Simulation summary

HSE gives In4NAs3 (space group Pmm2, No. 25) (lattice parameters set to In4NP3 values) a calculated band gap of 0.00 eV.
PET-OMat-S (machine-learned potential) predicts that monoclinic CoAs2 (-0.5% uniaxial deformation along [010]) has an energy relative to the unstrained cell of 0.353 meV/atom and a uniaxial stress, positive in tension of -1.372 GPa.
PBEsol on HSE06 bands with spin–orbit coupling gives trigonal Se (space group P3121) (+1.12% shear strain between [0001] and [1-100]) an electron mobility at 300 K (mean over directions) of 302.3 cm²/(V s). Measurements on unstrained Se (P3121) find an electron mobility of 2 cm²/(V s) (293 K).
r²SCAN gives 1T-SiTe2 (space group P-3m1, No. 164) a Drude plasma energy (mean over directions) of 3.479 eV, a Drude plasma energy (in the basal plane) of 4.189 eV, a Drude plasma energy (along c) of 1.105 eV, a resistivity times mean free path, ρλ (mean over directions) of 21.68 10⁻¹⁶ Ω m² and a resistivity times mean free path, ρλ (in the basal plane) of 14.95 10⁻¹⁶ Ω m².
HSE predicts that YFe2GeSi (space group I4mm, No. 107) (+1.5% isotropic strain within the (001) plane) (remark: doubtful: it relaxed to a cell whose proportions differ from the given one's by over 8%) has a lowest optical phonon at the zone centre (negative if imaginary) of 137.7 cm⁻¹.
GGA-PBEsol predicts that intermetallic MnCu5 (space group Cmmm, No. 65) (remark: without LO-TO splitting) has a highest zone-center phonon of 261 cm-1.
SCAN gives intermetallic ZnYAl4 (space group P-3m1, No. 164) (lattice parameters set to MgYAl4 values) a density of states within about 0.4 eV of the Fermi level of 0.451 states/eV per atom.
GGA-PBEsol gives intermetallic CuIrGa2 (space group Fm-3m, No. 225) (lattice parameters set to LiIrGa2 values) a density of states within about 0.2 eV of the Fermi level of 0.405 states/eV per atom and a mean Fermi velocity of 7.766 10⁵ m/s.
GGA-PBEsol predicts that ScZnAsO (space group P4/nmm, No. 129) (remark: without LO-TO splitting) has a highest zone-center phonon of 517 cm-1.
PBEsol+DMFT gives TiSi2C3 (space group P3m1, No. 156) a largest lasting moment of a d shell in the paramagnet of 0.034 μB and a largest instantaneous moment of a d shell of 1.463 μB.
r²SCAN predicts that intermetallic MgPd5 (space group Cmmm, No. 65) (-1.2% isotropic strain within the (001) plane) has a lowest optical phonon at the zone centre (negative if imaginary) of 114.2 cm⁻¹.
GGA-PBEsol gives Sr2Sn (space group Fm-3m) (at 8 GPa) a volume of 33.8 Å³/atom. In the lab, Sr2Sn (Pnma) at ambient pressure shows a volume of 37.94 Å³/atom (diffraction).
rVV10 gives the sodium tin gallium fluoride NaSnGaF6 (space group P3, No. 143) a formation energy of -2.65 eV/atom.
r²SCAN gives ordered Mg0.8Zn0.2Se (space group R3m, No. 160) (under 1.5 GPa pressure) a static dielectric constant of 7.1.
DFT-LDA predicts that the zirconium tin platinum sulfide ZrSnPtS6 (space group P3m1, No. 156) has a hole mass (harmonic mean over directions) of 1.331 m_e.
GGA-PBEsol predicts that intermetallic MgCdSc8Zr2 (space group I4/mmm, No. 139) has a lowest optical phonon at the zone centre (negative if imaginary) of 70.05 cm⁻¹.